Simulation summary

According to HSE06 hybrid DFT, monoclinic Au2AgNiIn2 [C2] (+3% biaxial strain parallel to (010)) (remark: doubtful: it relaxed to a cell whose proportions differ from the given one's by over 8%) has an average volume per atom of 17.2 Å3/atom.
At the optB88-vdW level, Na4RaP2 [R-3m] shows an average volume per atom of 26.1 Å3/atom.
According to HSE06 hybrid DFT, Pt2PdSi [Fmmm] has an average volume per atom of 14.4 Å3/atom.
According to PET-OMat-S+D3(BJ) (machine-learned potential), skippenite (Bi2Se2Te) [R-3m] (-0.75% biaxial strain parallel to (0001)) has an average volume per atom of 30.0 Å3/atom. When unstrained Bi2Se2Te (R-3m) is measured, the volume is 29.43 Å³/atom (diffraction).